Computed values

lead hafnate (PbHfO3) in #55; rVV10; G_iso: 74.5 GPa; Young's modulus (isotropic average): 188 GPa; ν (polycrystalline): 0.263; elastic modulus C11: 213 GPa; elastic modulus C12: 89.0 GPa; elastic modulus C13: 60.2 GPa
C15 TaV2 in #227; rev-vdW-DF2; E_f: -0.10 eV per atom
sillenite Bi12GeO20, r2SCAN-optimized structure; mBJ; calculated minimum direct band gap: 3.89 eV
niobium pentaiodide (NbI5) in #2; rVV10; a: 7.039 angstrom; lattice constant b: 7.629 angstrom; lattice constant c: 10.406 angstrom; interaxial angle alpha: 108.72 °; β angle: 90.87 °; γ: 116.41 °; vs experimental value: a = 7.591, b = 10.322, c = 6.977 Å (X-ray diffraction, on the paper's own axes)
Y-Ag compound YAg2 in #139; rev-vdW-DF2; atomic volume: 21.1 Å3/atom
half-Heusler titanium nickel tin; DFT-r2SCAN; a: 5.905 angstrom; vs experimental value: a = 5.935 Å (X-ray powder diffraction)
cristobalite-type boron phosphate in #82, r2SCAN-optimized structure; an optimally tuned hybrid; calculated electronic band gap: 11.78 eV
rock-salt lithium chloride; optB88-vdW (remark: without LO-TO splitting); ω_max(Γ): 194 cm⁻¹; vs experimental value: LiCl (Fm-3m): highest zone-centre phonon = 201 cm⁻¹ (film, far-infrared transmission)
cesium triborate (CsB3O5) in #19; revPBE; calculated minimum direct band gap: 5.27 eV; vs experimental value: optical gap = 7.42 eV (absorption edge)
CePO4 in P21/c; DFT-HSE06; total magnetic moment per atom: 0.17 μB/atom
tetragonal cerium vanadate in #141; r2SCAN, Reuss's bound, as under hydrostatic pressure; bulk modulus B0: 106 GPa; vs experimental value: bulk modulus = 118.9 GPa (zircon, high-pressure powder XRD)
brucite magnesium hydroxide in #164; vdW-DF3-opt2; bulk modulus B0: 54 GPa; vs experimental value: bulk modulus = 46 GPa (Brillouin scattering)
Heusler Rh2MnGe; r2SCAN+D3; atomic volume: 13.6 Å3/atom
GaMo4S8 in F-43m; DFT-r2SCAN; calculated electronic band gap: 0.33 eV
potassium lead chloride (KPb2Cl5) in #14; optB86b-vdW (remark: it relaxed far from the starting structure); E_f: -1.58 eV per atom
sodium telluride (Na2Te) in #225; HSE06+D3; atomic volume: 29.5 Å3/atom; vs experimental value: volume = 32.60 Å³/atom (diffraction)
cadmium scandium sulfide CdSc2S4 in #227, r2SCAN-optimized structure; LC-ωPBE; calculated electronic band gap: 6.77 eV; vs experimental value: optical gap = 2.3 eV (spinel, optical absorption)
antifluorite Mg2Ge in Fm-3m; DFT-PBEsol; elastic modulus C33: 113 GPa; elastic modulus C44: 44.2 GPa; elastic modulus C66: 44.2 GPa; vs experimental value: C44 = 46.5 GPa
B2 cesium bromide; DFT-PBEsol; G_iso: 9.49 GPa; Young's modulus (isotropic average): 23.7 GPa; ν (polycrystalline): 0.250; elastic modulus C11: 31.2 GPa; elastic modulus C12: 8.2 GPa; elastic modulus C13: 8.2 GPa; vs experimental value: shear modulus = 8.9 GPa (298 K, Hill average of single-crystal elastic constants, ultrasonic), Young's modulus = 22 GPa, Poisson's ratio = 0.26 (cubic, 293 K, polycrystalline average calculated from single-crystal elastic data), C11 = 30.63 GPa (CsCl type, single crystal, 298 K, adiabatic), C12 = 8.3 GPa (CsCl structure, 298 K, adiabatic)
cubic barium stannate; HSE06+D3; calculated minimum direct band gap: 3.39 eV; vs experimental value: smallest direct gap = 3.57 eV (cubic perovskite, single crystal, 300 K, STEM-EELS)
bertrandite (Be4Si2O7(OH)2); B3LYP; bulk modulus B0: 86 GPa; vs experimental value: bulk modulus = 70 GPa (bertrandite, single crystal, isothermal, static compression)
Ca2CuO3 in Immm; r2SCAN+D3, Reuss's bound, as under hydrostatic pressure; bulk modulus B0: 124 GPa
cesium copper niobium selenide Cs2CuNbSe4 in #70; optB86b-vdW; E_f: -1.01 eV per atom
α-WB in I41/amd; vdW-DF-cx; E_f: -0.40 eV per atom; vs experimental value: formation enthalpy = -63 kJ/mol (α, tetragonal Bg α-MoB-type, 298 K)